First-principles data

HSE06 predicts that Sr2La3PaN6 (C2/m, monoclinic) has a computed minimum direct band gap of 1.65 eV, a computed Eg (with SOC) of 1.44 eV and a computed lowest direct bandgap including spin-orbit interaction of 1.44 eV. HSE06 gives C16H48Si8 (P-1) a computed minimum direct band gap of 4.49 eV and a computed Eg (with SOC) of 4.43 eV. HSE06 gives K3YSc2Se6 (C2/m) a computed minimum direct band gap of 3.09 eV, a computed Eg (with SOC) of 2.29 eV and a computed lowest direct bandgap including spin-orbit interaction of 3.05 eV. r2SCAN gives SbP2O7 (P2_1, monoclinic) a computed minimum direct band gap of 0.51 eV and a computed Eg (with SOC) of 0.37 eV. HSE06 predicts that Ba7Ru4O15Br2 (R-3m) has a computed minimum direct band gap of 0.93 eV. HSE06 predicts that Na2AgNbSe4 (I-42m, tetragonal) has a computed minimum direct band gap of 1.71 eV and a computed Eg (with SOC) of 1.68 eV. HSE06 predicts that AgH4F5 (I4_1/a, tetragonal) has a computed minimum direct band gap of 5.13 eV, a computed Eg (with SOC) of 4.99 eV and a computed lowest direct bandgap including spin-orbit interaction of 4.99 eV. HSE06 gives AgBiS2 (C2/c) a computed minimum direct band gap of 1.89 eV, a computed Eg (with SOC) of 1.39 eV and a computed lowest direct bandgap including spin-orbit interaction of 1.53 eV. Measurements on AgBiS2 (alloy, Fm-3m) find a band gap of 0.79 eV (photothermal deflection spectroscopy).